Crystal  Space group  System  Functional  Remark  Result  lab value
intermetallic Mg₅Pt₃(101) surface  I4/mcm, no. 140  11.7 Å film  r2SCAN+SOC  doubtful  electronic DOS in a window of about ±0.2 eV centered on the Fermi energy 0.401 states/eV per atom  -
intermetallic Ru₅Ni₃  P3m1, no. 156  -  DFT-PBEsol  -  cell volume per atom 12.4 Å³/atom  -
intermetallic SrCa₂Au₃(101) surface  P4/mmm, no. 123  3.4 Å film  DFT-r2SCAN  -  work function Φ 3.06 eV  -
Pt₂B (platinum boride)  P6₃/mmc, no. 194  substitutional Ag on the Pt site, 1 in 16  SCAN+rVV10  doubtful: it includes the strain energy of another functional's geometry  substitution energy E_sub 0.51 eV  -
Ti2Sn  P63/mmc  Ag substituting for Sn, 1 in 12  DFT-PBEsol  -  electronic DOS in a window of about ±0.4 eV centered on the Fermi energy 1.005 states/eV per atom  -
V2TiO5  Cmcm  -  DFT-PBEsol  -  cell volume per atom 11.0 Å³/atom  -
intermetallic CuIrIn₄  P4/mmm, no. 123  -  PET-MAD-S 1.6 (machine-learned potential)  -  bulk modulus B 89 GPa  -
LaZr₇Si₄ (lanthanum zirconium silicide)  C2, no. 5  middle pair  rev-vdW-DF2  -  electronic DOS in a window of about ±0.4 eV centered on the Fermi energy 0.701 states/eV per atom  -
NiTeO₄  Imma, no. 74  -  r2SCAN+rVV10  not the ground state  largest local magnetic moment (spin contribution) 1.663 μB  -
A15 Ta₃Sn  -  -  DFT-r2SCAN  -  formation energy per atom -0.07 eV/atom  -
intermetallic HfAu₄Hg  C2/m, no. 12  -  BEEF-vdW  doubtful: it relaxed to a cell whose proportions differ from the given one's by over 8%  electronic DOS in a window of about ±0.4 eV centered on the Fermi energy 0.351 states/eV per atom  -
Sr₂CoAuN (strontium cobalt gold nitride)  P4/mmm, no. 123  neutral Au antisite on the Sr site, 30-atom cell, from the pure elements  DFT-PBEsol  -  energy of formation 2.52 eV  -
ordered Mg₀.₅Zn₀.₅Hf₂  P4/mmm, no. 123  -  MACE-MPA-0 (machine-learned potential)  -  elastic constant C44 76.05 GPa; Poisson's ratio (Voigt–Reuss–Hill average) 0.294; aggregate compressional wave velocity VP 3.821 km/s; transverse sound velocity vt of the polycrystalline aggregate 2.063 km/s; elastic-constant Debye temperature TD 247.5 K  -
La₂Ru₂Ga₂C (lanthanum ruthenium gallium carbide)  -  (100)-oriented film, about 13 Å thick (on the ordered crystal's own axes)  DFT-HSE06  -  work function Φ 3.59 eV  -
SrCa₂Te₃ (strontium calcium telluride)  Immm, no. 71  (010) face, 6.4 Å film  HSE03  -  IP 5.14 eV  -
Ta₄CoP (tantalum cobalt phosphide)  P4/mcc, no. 124  (101) face, 5.7 Å film  r2SCAN+rVV10  -  electronic DOS in a window of about ±0.2 eV centered on the Fermi energy 0.794 states/eV per atom  -
intermetallic FeCo₅(10-10) surface  P-62m, no. 189  7.4 Å film  DFT (LDA)  -  electronic DOS in a window of about ±0.2 eV centered on the Fermi energy 1.067 states/eV per atom; spin polarization near the Fermi level -62.88 %; largest local magnetic moment (spin contribution) 2.452 μB  -
intermetallic FeSn  -  (10-11)-oriented film, about 8 Å thick, with In for the outermost Sn  DFT-HSE06  -  total magnetic moment per atom 1.37 Bohr magnetons per atom  -
Cd₆S₂Se₃Te  P31m, no. 157  -  PBEsol+D3(BJ)  doubtful: it includes the strain energy of another functional's geometry  formation energy per atom -0.48 eV/atom  -
ordered Mg₀.₂₅Zn₀.₇₅S₀.₂₅Se₀.₇₅  P3m1, no. 156  -  HSEsol  -  theoretical electronic band gap 2.55 eV  -
LaAlWO6  P312  (11-20) surface, 5.1 Å film  HISS+SOC  -  theoretical min. direct gap 5.338 eV  -
WTiC2  Pmm2  Zr substituting for Ti, 1 in 8  DFT-r2SCAN  -  lattice constant a 2.794 Å; b lattice parameter 2.969 Å; unit-cell parameter c 5.196 Å; average bond length at the dopant site (6 nearest neighbors) 2.320 Å; change in average atomic volume 1.548 %  -
SiTe  Cmc2₁, no. 36  nanosheet, 1 layer  PET-OMat-S+D3(BJ) (machine-learned potential)  -  formation energy per atom 0.11 eV/atom  -
Ca₃Co₂O₆ (calcium cobalt oxide)  R-3c, no. 167  -  r2SCAN+rVV10  doubtful: the run may have ended in a false, metastable or unconverged electronic or spin state  theoretical widest band gap in the vicinity of the Fermi level 1.577 eV; theoretical electronic gap between occupied and empty levels 0.171 eV  Ca3Co2O6 (R-3c): band gap = 1.35 eV (film, UV-visible absorption)
intermetallic Co₄Cu(100) surface  I4/m, no. 87  8.2 Å film  DFT-HSE06  doubtful: the cells may be in different spin or electronic states, so their differences needn't come from the stated change  electronic DOS in a window of about ±0.2 eV centered on the Fermi energy 0.258 states/eV per atom; spin polarization near the Fermi level 12.86 %; largest local magnetic moment (spin contribution) 2.345 μB  -
CaCu₂O₃ (calcium copper oxide)  Pmmn, no. 59  substitutional Li on the Ca site, 1 in 8  DFT-r2SCAN  -  lattice constant a 4.015 Å; b lattice parameter 10.09 Å; unit-cell parameter c 3.517 Å; average bond length at the dopant site (6 nearest neighbors) 2.271 Å; change in average atomic volume -2.342 %  -
intermetallic La₅CuBi₃  P6₃/mcm, no. 193  substitutional Pd on the Cu site, 1 in 4  BLYP  -  electronic DOS in a window of about ±0.4 eV centered on the Fermi energy 1.077 states/eV per atom  -
ordered Sc₀.₁₂₅In₀.₈₇₅N  C2/m, no. 12  substitutional C on the N site (site 1 of 4), 1 in 16  MACE-MPA-0 (machine-learned potential)  -  substitution energy E_sub 2.33 eV  -
intermetallic HfNi₇Mn₈  Cmmm, no. 65  middle pair  DFT-r2SCAN  doubtful: the cells may differ in a second way, such as a distortion that only some of them made, so their differences needn't come from the stated change  electronic DOS in a window of about ±0.4 eV centered on the Fermi energy 0.498 states/eV per atom; spin polarization near the Fermi level -35.10 %; pair interaction energy (negative = attractive) -0.389 eV  -
intermetallic LaNiCuAl₂(100) surface  P4/nmm, no. 129  8.4 Å film  DFT-r2SCAN  -  average distance from each atom to its closest neighbor 2.527 Å; film thickness measured between the outermost atomic centers 6.858 Å; minimum interatomic distance 2.372 Å  -
L10 NiPt  -  substitutional Co on the Ni site, 1 in 16  DFT-PBEsol  -  electronic DOS in a window of about ±0.4 eV centered on the Fermi energy 1.471 states/eV per atom; spin polarization near the Fermi level -35.00 %; net spin magnetisation per cell 17.35 μB; largest local magnetic moment (spin contribution) 1.975 μB  -
WMoSe2Te2  P-3m1  Nb substituting for W, 1 in 6  DFT-r2SCAN  doubtful  net spin magnetisation per cell 0.206 μB; largest local magnetic moment (spin contribution) 0.047 μB  -